First-principles data

Ti3Ru (space group Fm-3m) / TPSS / magnetic moment 0.7 μ_B/atom
HgClI (space group P21/m) / rev-vdW-DF2 / compression modulus 11 GPa
Mg4ZnTe5 (space group R3m) / PET-OMAD-S (machine-learned potential) (remark: without LO-TO splitting) / ω_max(Γ) 279 cm⁻¹
Zr2TaVGe2 (space group Immm) / SG4 / N(E) within ~0.2 eV of EF 0.505 states/eV per atom
Lu₂NiGa (space group #123) / PBEsol / ΔEf -0.5 eV atom⁻¹
CsScMnCl₆ (space group #149) / PET-OMat-S (machine-learned potential) / single-crystal elastic constant C44 5.34 GPa / Voigt-Reuss-Hill Poisson ratio ν_VRH 0.316 / speed of sound (longitudinal, polycrystalline) 3.104 km/s / transverse sound velocity vt of the polycrystalline aggregate 1.609 km/s / elastic Debye temperature θD 167.1 K
NbSnS₂Se₂ (space group #164), +1% isotropic strain within the (0001) plane / HSE06+D3(BJ) / calculated bandgap energy 0.0 eV
In₅Bi₃S₃ (space group #25) / r²SCAN / V/N 35 A^3/atom
WMg₆ (space group #225) / PET-OMat-S (machine-learned potential) / arithmetic mean of the Voigt and Reuss shear moduli 33.08 GPa / Young's modulus E in the Hill approximation 81.66 GPa / single-crystal elastic constant C11 77.45 GPa / single-crystal elastic constant C12 38.10 GPa / single-crystal elastic constant C44 46.86 GPa / Voigt-Reuss-Hill Poisson ratio ν_VRH 0.234
Al₇P₆Sb (space group #8), under 2 GPa pressure / PBEsol / V/N 21 A^3/atom
Ta₂Se₅ (space group #59), (001) plane strained biaxially by -3%, remaining dimensions unchanged / HSE06+D3 / calculated bandgap energy 1.1 eV
GeSe₂ (space group #122), +2.4% isotropic strain within the (001) plane / HSE06 / average electron effective mass 0.73 m0
Cd₃Sn₃Se₅Te (space group #12) / r²SCAN / crystallographic density Dx 6.502 g/cm³ / average nearest-neighbor distance 2.897 Å / lattice parameter a 13.27 Å / b 5.901 Å / unit cell dimension c 8.385 Å / angle β between the conventional lattice vectors a and c 108.9 degrees
Bi₂O₂Se (space group #139) / vdW-DF2 (remark: doubtful: the gap is so narrow that the bands may be inverted) / hole effective mass mh* harmonically averaged over directions 0.545 m0 [experimental value: hole mass = 0.3 m_e (single crystal, transverse, ARPES)]
RuO₄ (space group #15), +1% isotropic strain within the (001) plane / LDA / calculated bandgap energy 2.1 eV
ScGaNb₂O₈ (space group #2), +1.5% isotropic strain within the (010) plane / PBEsol / calculated minimum direct band gap 3.179 eV